{"formula": "InAlO3", "sg": "I4/mcm", "xc": "DFT (r2SCAN)", "remark": "doubtful", "hole mass (harmonic mean over directions) [m_e]": 2.213}
{"formula": "SrGeCO", "sg": "R3m", "xc": "DFT (PBEsol)", "density [g/cm³]": 4.286, "mean distance to the nearest neighbour [Å]": 2.091, "lattice constant a [Å]": 3.648, "lattice constant c [Å]": 18.99, "mean distance from the Sr site to its 4 nearest neighbours [Å]": 2.506}
{"formula": "Pb2HfTiS6", "sg": "Pmm2", "xc": "DFT (PBE)", "remark": "doubtful", "hole mass (harmonic mean over directions) [m_e]": 0.621}
{"formula": "Nb4C3Hf", "sg": "P6_3/mmc", "case": "biaxial ε∥ = -3%, (0001) plane", "xc": "DFT (PBEsol)", "computed band gap [eV]": 0.00}
{"formula": "Ag3Cu3Sn2", "sg": "Pmm2", "case": "biaxial ε∥ = -1.5%, (100) plane", "xc": "DFT (r2SCAN)", "volume [Å³/atom]": 16.3}
{"formula": "YNbO4", "sg": "I4_1/a", "case": "in the YVO4 lattice", "xc": "DFT (PBEsol)", "static dielectric constant": 25.0}
{"formula": "PbSn4Te5", "sg": "I4/mmm", "xc": "hybrid DFT (HSE06)", "computed band gap [eV]": 0.37}
{"formula": "Ni2AgSn", "sg": "Fm-3m", "xc": "DFT (PBE)", "density of states within about 0.2 eV of the Fermi level [states/eV per atom]": 0.582, "mean Fermi velocity [10⁵ m/s]": 6.060, "Drude plasma energy (mean over directions) [eV]": 6.401, "resistivity times mean free path, ρλ (mean over directions) [10⁻¹⁶ Ω m²]": 7.695}
{"formula": "Ca3Mn7BC", "sg": "P-3m1", "xc": "DFT (PBE)", "largest spin moment on one atom [μB]": 3.440}
{"formula": "In2Te3", "sg": "Cc", "xc": "DFT-LDA", "mean distance from the In site to its 4 nearest neighbours [Å]": 2.793}
{"formula": "hcp Nb", "xc": "DFT (PBE)", "density of states within about 0.2 eV of the Fermi level [states/eV per atom]": 1.404, "mean Fermi velocity [10⁵ m/s]": 4.581, "energy relative to the fcc structure [meV/atom]": -27.41}
{"formula": "BaSrTi2O6", "sg": "P4mm", "case": "uniaxially strained by +2.4% along [100], zero transverse strain", "xc": "DFT (PBE)", "computed smallest direct gap [eV]": 2.355, "measured": "BaSrTi2O6 (alloy, Pm-3m): smallest direct gap 3.96 eV (film, optical transmittance)"}
{"formula": "Ta3Mg", "sg": "Pm-3n", "xc": "DFT (PBEsol)", "volume [Å³/atom]": 17.9}
{"formula": "In4AlP2Sb3", "sg": "Imm2", "xc": "MACE-MPA-0 (machine-learned potential)", "volume [Å³/atom]": 30.5}
{"formula": "B2Al2N3P", "sg": "Pmm2", "xc": "revPBE", "computed band gap [eV]": 0.00}
{"formula": "TiF2Br2", "sg": "Cmmm", "case": "biaxial ε∥ = -0.8%, (010) plane", "xc": "PBE+D3(BJ)", "volume [Å³/atom]": 24.2}
{"formula": "Nb2MoReS8", "sg": "Pmm2", "case": "-1.6% uniaxial strain along [100]", "xc": "PBE+D3(BJ)", "longest distance from Nb to its first shell of neighbours [Å]": 2.450, "mean transverse strain [%]": 0.265}
{"formula": "In5AlN6", "sg": "P3m1", "xc": "PET-MAD-S 1.6 (machine-learned potential)", "volume [Å³/atom]": 14.7}
{"formula": "cinnabar HgTe", "xc": "CHGNet 0.3.0+D3(BJ) (machine-learned potential)", "remark": "doubtful: it relaxed to a cell whose proportions differ from the given one's by over 8%", "volume [Å³/atom]": 30.9, "measured": "HgTe (F-43m): volume 33.85 Å³/atom (diffraction)"}
{"formula": "MnRu2Ge", "sg": "Fm-3m", "xc": "DFT (PBE)", "volume [Å³/atom]": 13.5}
{"formula": "LaYAl2O6", "sg": "P-3m1", "xc": "DFT-LDA", "electron effective mass [m_e]": 0.41}
{"formula": "Cr2Fe2C", "sg": "P4/mmm", "case": "+2% [001] uniaxial strain", "xc": "DFT (PBE)", "remark": "doubtful", "lattice constant a [Å]": 3.671, "lattice constant c [Å]": 3.912, "density [g/cm³]": 7.172, "mean distance to the nearest neighbour [Å]": 2.012, "shortest distance from Cr to its first shell of neighbours [Å]": 1.956, "longest distance from Cr to its first shell of neighbours [Å]": 2.682}
{"formula": "NbWS4", "sg": "P-6m2", "case": "biaxial ε∥ = +1.5%, (0001) plane", "xc": "DFT-LDA", "computed band gap [eV]": 0.00}
{"formula": "TiWMoAl", "sg": "F-43m", "xc": "EAM (force field)", "shear modulus (Hill average) [GPa]": 55.73, "Young's modulus (Hill average) [GPa]": 149.9, "elastic constant C11 [GPa]": 207.5, "elastic constant C12 [GPa]": 137.2, "elastic constant C44 [GPa]": 75.94, "Poisson's ratio (Hill average)": 0.344}